KNa2Cu2AgP2 (C2/m, no. 12), V_Cu^0 by DFT (r2SCAN) => change of the net moment by a vacancy 0.81 μB
BeGaB3O7 (Pnna, no. 52) by hybrid DFT (HSE06) => calculated band gap 6.38 eV
Rh-In-Bi compound Rh4In3Bi (Im-3m, no. 229) by r2SCAN+rVV10 => net magnetic moment 0.13 μB per atom
rubidium potassium lithium oxide (RbKLi2O2) (C2/m, no. 12) by r2SCAN+rVV10 => formation energy -1.58 eV per atom
Ni-Pt compound Ni2Pt3 (I4/mmm, no. 139), (001)-oriented surface by DFT (r2SCAN) => work function 5.53 eV
Sb3AsTe2 (P-3m1, no. 164) by r2SCAN+D4 => bulk modulus 32 GPa
Pr6Dy9H4O15F11 (Amm2) by DFT (r2SCAN) => density 8.06 g/cm³, energy above competing phases 181 meV/atom
SrHfSiO5 (C2/c) by hybrid DFT (HSE06) => electronic permittivity 3.19, lowest optical vibration at Γ 33 cm⁻¹, highest vibration at Γ, with the longitudinal shift 989 cm⁻¹
Sc-Ti-Al compound Sc2TiAl6 (I4_1/amd, no. 141), (213)-oriented surface by DFT (r2SCAN) => surface energy 1.48 J/m²
Y-Ni-Al compound YNiAl4 (Cmcm, no. 63) by DFT (r2SCAN) => formation energy -0.58 eV per atom [expt.: formation enthalpy -327 kJ/mol (high-temperature direct synthesis calorimetry)]
FrGeCl3 (Pm-3m) by hybrid DFT (HSE06) => calculated least direct gap 1.36 eV, calculated band gap with spin-orbit coupling 1.21 eV
Hg2Cd2Te3Se (Pmm2, no. 25) by r2SCAN+rVV10 => net magnetic moment 0.00 μB per atom
CsNaAl2Te2S2 (C2/c) by hybrid DFT (HSE06) => calculated least direct gap 3.00 eV, calculated band gap with spin-orbit coupling 2.82 eV
Ca16Hf15TeO48 (P-1, no. 2) by DFT (PBEsol) => net magnetic moment 0.00 μB per atom
hafnium rhenium silicide (HfReSi) (P-62m, no. 189) by DFT (r2SCAN) => shear modulus 148 GPa, Young's modulus 365 GPa
scandium aluminum vanadium oxide (ScAlV2O6) (R3, no. 146) by hybrid DFT (HSE06) => volume 10.0 Å³ per atom